Task: estimate the PBEsol0 result for 1T-hafnium(IV) selenide (under uniaxial strain of -1.5% in the [11-20] direction, other dimensions fixed).
Answer: calculated Eg 1.46 eV
Measurements on unstrained HfSe2 (P-3m1) find a band gap of 1.13 eV.

Q: What does r2SCAN meta-GGA give for Ir3Ge7-type trimolybdenum heptaantimonide (under 4 GPa pressure) (remark: doubtful)?
A: The D(E) averaged from about 0.4 eV below to about 0.4 eV above EF is 0.686 states/eV per atom.

Q: What does DFT-LDA give for orthorhombic ordered Si0.25Ge0.75O2 (space group Immm)?
A: The electron effective mass m* is 0.30 m₀.

Q: What does RPBE+D3 give for SnSiC2 (space group P3m1)?
A: The cell volume per atom is 13.3 Å³/atom.

Q: What does LAK give for tetragonal LaO2TeTi (space group P4/mmm)?
A: The net magnetization is 0.12 μ_B/atom.

Q: What does DFT (PBEsol) give for tetragonal ClI2La2N (space group P-4m2)?
A: The E_f is -1.42 eV/atom.

Task: estimate the PBE0@PBE result for rhombohedral ordered In0.5Ga0.5AlS3 (space group R3).
Answer: calculated Eg 3.34 eV

Task: estimate the MEAM (force field) result for trigonal intermetallic FeCoNi (space group P3m1) (+0.5% equibiaxial strain in (0001)).
Answer: ΔE vs. the undeformed cell 0.610 meV per atom and mean in-plane stress σ∥ (positive = tensile) 1.710 GPa

Q: What does r2SCAN meta-GGA give for SnBi2Se4 (space group I-4m2)?
A: The mass per unit volume is 6.899 g/cm³, the average nearest-neighbor distance is 2.930 Å, the lattice parameter a is 5.914 Å, the c-axis length is 11.73 Å and the mean distance d_avg of the 6 nearest atoms from the Bi site is 2.947 Å.

Q: What does DFT (PBEsol) give for B2NAs (space group R3m) (on the lattice of B2NP) (remark: without LO-TO splitting)?
A: The maximum zone-center phonon frequency (no LO-TO splitting) is 1094 1/cm.

Task: estimate the r2SCAN meta-GGA result for GaAlP2 (space group P-4m2).
Answer: lowest q = 0 optical phonon frequency ν_opt (minus sign if imaginary) 131.1 1/cm and average electronic part of the relative permittivity 8.330

Task: estimate the DFT (PBE) result for LiFeF4 (space group I41/amd) (at 7.5 GPa) (remark: not the ground state).
Answer: lattice parameter a 6.218 Å, c-axis length 6.538 Å, mass per unit volume 3.647 g/cm³, average nearest-neighbor distance 1.795 Å, minimum first-shell distance around F 1.774 Å and longest F bond length in the first coordination shell 1.900 Å

Task: estimate the SevenNet-0 (machine-learned potential) result for tetragonal strontium iron zirconium oxide SrFe2ZrO6 (space group P4/mmm) (under 3 GPa pressure).
Answer: cell volume per atom 11.4 Å³/atom

Task: estimate the AM05 result for zinc-blende gallium(III) arsenide (space group F-43m).
Answer: cell volume per atom 22.8 Å³/atom
In experiments on GaAs (F-43m), the volume is 22.59 Å³/atom (diffraction).

Task: estimate the rev-vdW-DF2 result for triclinic Al2Ge4O11 (space group P-1).
Answer: cell volume per atom 13.8 Å³/atom

Q: What does DFT (PBEsol) give for trigonal AsNi3Si5 (space group P3m1)?
A: The cell volume per atom is 13.7 Å³/atom.

Task: estimate the r2SCAN+D3(BJ) result for monoclinic ordered PtS0.25SeTe0.75 (space group Cm).
Answer: minimum first-shell distance around Pt 2.450 Å and longest Pt bond length in the first coordination shell 2.678 Å

Task: estimate the DFT (PBEsol) result for Zr2NbN3 (space group P-3m1) (+2% biaxial strain in the (0001) plane).
Answer: out-of-plane strain ε⊥ for the (0001) orientation -1.793 %

Task: estimate the DFT-LDA result for a 2D form of PtSSe.
Answer: ionization energy 6.06 eV

Task: estimate the DFT (PBE) result for cubic Au (gold) (space group Im-3m).
Answer: D(E) averaged from about 0.2 eV below to about 0.2 eV above EF 0.294 states/eV per atom, mean magnitude of the group velocity on the Fermi surface 13.67 10⁵ m/s, C11 128.6 GPa, C12 138.1 GPa and C44 54.41 GPa

Q: What does PET-OMat-S+D3(BJ) (machine-learned potential) give for trigonal ordered In0.25Ga0.75Te (space group P3m1)?
A: The lowest q = 0 optical phonon frequency ν_opt (minus sign if imaginary) is 20.11 1/cm.

Task: estimate the PET-MAD-S 1.6+D3(BJ) (machine-learned potential) result for rhombohedral indium gallium tungsten oxide In3Ga3WO12 (space group R3).
Answer: G_VRH 51.06 GPa, modulus of elasticity (Hill average) 139.0 GPa, C11 218.2 GPa, C12 109.2 GPa, C13 140.3 GPa and C33 335.2 GPa

Task: estimate the MACE-MPA-0 (machine-learned potential) result for Pb3NP (space group Pm-3m).
Answer: E_f 0.59 eV/atom

Q: What does CHGNet 0.3.0 (machine-learned potential) give for tetragonal SrC2 (space group I4/mmm)?
A: The lowest q = 0 optical phonon frequency ν_opt (minus sign if imaginary) is 144.0 1/cm.